Calculated properties

| Crystal | Symmetry | Case | observed | Theory | Remark | Result |
|---|---|---|---|---|---|---|
| double perovskite La$_{2}$NaO$_{6}$Ta | - | (100) plane strained biaxially by +1.6% | - | r2SCAN meta-GGA | - | unit-cell parameter a 5.661 angstrom; lattice parameter b 6.066 angstrom; unit-cell parameter c 10.04 angstrom; ρ 6.779 g cm⁻³; nearest-neighbor distance averaged over all atoms 2.111 angstrom; shortest La–neighbor distance in the first coordination shell 2.376 angstrom |
| Li3Au8 | C2/m | on the lattice of Pd3Au8 | - | DFT-LDA | - | average DOS within approximately ±0.4 eV of the Fermi level 0.258 states/eV per atom |
| Ga6P4SbAs | C222 | - | - | DFT (PBEsol) | - | electron band mass 0.09 mₑ |
| orthorhombic ordered Sr$_{0.5}$Ca$_{0.5}$NbO$_{3}$ | Pmn2$_{1}$, no. 31 | under uniaxial strain of +0.75% in the [010] direction | - | DFT (PBEsol) | - | volume per atom 12.5 A^3/atom |
| double perovskite Sr2AlTaO6 | Fm-3m | - | - | SevenNet-0+D3(BJ) (machine-learned potential) | - | enthalpy of formation -3.21 eV atom⁻¹ |
| tetragonal Au$_{2}$CaSn$_{7}$ | I4/mmm, no. 139 | - | - | r2SCAN+rVV10 | - | average DOS within approximately ±0.2 eV of the Fermi level 0.424 states/eV per atom |
| hexagonal TaZr$_{5}$ | P$\bar{6}$2m, no. 189 | - | - | WC | - | theoretical band-gap energy 0.00 eV |
| tetragonal CdPb$_{4}$S$_{4}$Te | I4/m, no. 87 | under uniaxial strain of +1% in the [100] direction | - | MACE-MPA-0 (machine-learned potential) | - | total energy per atom referenced to zero strain -0.051 meV per atom; longitudinal stress in uniaxial tension (+) or compression (−) 0.290 GPa |
| monoclinic BiS$_{3}$ScSe$_{2}$Sn$_{2}$ | Cm, no. 8 | (001) plane strained biaxially by +2.4% | - | DFT (PBEsol) | - | directionally averaged hole effective mass (harmonic mean) 0.260 mₑ; total energy per atom referenced to zero strain 9.371 meV per atom; mean biaxial stress (tension positive) 2.408 GPa |
| tetragonal Ir$_{3}$Mg$_{2}$Ta | P4/mmm, no. 123 | at 5 GPa | - | PET-MAD-S 1.6 (machine-learned potential) | - | Voigt–Reuss–Hill shear modulus 48.60 GPa; E$_{VRH}$ 133.3 GPa; elastic tensor component C$_{11}$ 200.6 GPa; elastic tensor component C$_{12}$ 196.2 GPa; elastic tensor component C$_{13}$ 118.1 GPa; elastic tensor component C$_{33}$ 289.4 GPa |
| tetragonal CuMg$_{5}$Rh | P4/mmm, no. 123 | constrained to the Mg$_{5}$RhAg lattice | - | r2SCAN meta-GGA | - | nearest-neighbor distance averaged over all atoms 2.769 angstrom; mean Cu-site bond distance (CN = 12) 3.039 angstrom |
| cubic Al$_{2}$OY$_{6}$ | Fm$\bar{3}$m, no. 225 | - | - | MACE-MPA-0 (machine-learned potential) | - | volume per atom 24.8 A^3/atom |
| LiH3O2 | C2/m | -0.75% biaxial strain in the (001) plane | - | r2SCANh | - | theoretical band-gap energy 6.53 eV |
| InSbSTe2 | Imm2 | - | - | r2SCAN meta-GGA | - | average DOS within approximately ±0.2 eV of the Fermi level 0.444 states/eV per atom |
| trigonal Ba$_{2}$MnO$_{2}$SSeZn | P3m1, no. 156 | constrained to the Sr$_{2}$MnZnO$_{2}$SeS lattice | - | r2SCAN meta-GGA | - | maximum local spin moment 4.317 μB |
| Sr4Cd5La | P4/mmm | - | - | r2SCAN meta-GGA | - | enthalpy of formation -0.35 eV atom⁻¹ |
| tetragonal Ba$_{2}$S$_{4}$Sc | I4/mmm, no. 139 | - | - | DFT (PBEsol) | - | enthalpy of formation -1.87 eV atom⁻¹ |
| Au2TeBr6 | R-3 | - | - | MACE-MPA-0+D3(BJ) (machine-learned potential) | - | lowest zone-center optical phonon frequency (negative if imaginary) 22.83 cm^-1 |
| ScCr2AlO6 | R3 | - | - | rigid-ion Morse (force field) | - | volume per atom 9.9 A^3/atom |
| orthorhombic AuInNi | Imma, no. 74 | - | - | DFT-LDA | - | average DOS within approximately ±0.2 eV of the Fermi level 0.459 states/eV per atom |
| C4H12I4N2 | P-1 | - | - | DD-RSH-CAM | - | theoretical band-gap energy 3.46 eV |
| orthorhombic indium(III) antimonide (InSb) | Cmcm, no. 63 | - | InSb (F-43m): volume = 34.12 Å³/atom (diffraction) | MS-PBEl | - | volume per atom 27.9 A^3/atom |
| rhombohedral Al$_{5}$Ga$_{2}$P$_{7}$ | R3m, no. 160 | - | - | r2SCAN meta-GGA | - | volume per atom 20.4 A^3/atom |
| tetragonal CuHf$_{3}$ | P4/mmm, no. 123 | - | - | r2SCAN+rVV10 | - | enthalpy of formation -0.08 eV atom⁻¹ |
| rhombohedral FeLa$_{2}$LiO$_{6}$ | R$\bar{3}$, no. 148 | (11$\bar{2}$0) plane strained biaxially by -2% | - | r2SCAN meta-GGA | not the ground state; doubtful | electron band mass 1.45 mₑ |
| orthorhombic Hf$_{11}$Mo | Immm, no. 71 | - | - | SOGGA11 | - | volume per atom 22.8 A^3/atom |
| orthorhombic C$_{2}$H$_{4}$Te$_{2}$ | Pna2$_{1}$, no. 33 | - | - | optB88-vdW | - | average DOS within approximately ±0.4 eV of the Fermi level 0.247 states/eV per atom |
| monoclinic C$_{3}$H$_{3}$BrN$_{2}$O$_{3}$ | P2$_{1}$/m, no. 11 | at 2 GPa | - | rVV10 | - | theoretical band-gap energy 2.67 eV |
| orthorhombic Cd$_{4}$PbSe$_{5}$ | Imm2, no. 44 | - | - | r2SCAN meta-GGA | - | volume per atom 30.8 A^3/atom |
| tetragonal La$_{4}$OSn$_{2}$ | I4/mmm, no. 139 | - | - | MACE-MPA-0 (machine-learned potential) | - | volume per atom 29.7 A^3/atom |
| tetragonal ordered Ba$_{0.5}$Sr$_{0.5}$Cl$_{2}$ | P4/mmm, no. 123 | +2.4% (110) biaxial strain, out-of-plane dimension fixed | - | PBE0 | - | theoretical band-gap energy 6.91 eV |
| monoclinic Co$_{3}$FeMnNi$_{2}$Pd | C2/c, no. 15 | - | - | HSE06 hybrid DFT | - | average DOS within approximately ±0.4 eV of the Fermi level 0.245 states/eV per atom; spin polarisation near the Fermi level -18.58 %; maximum local spin moment 3.975 μB |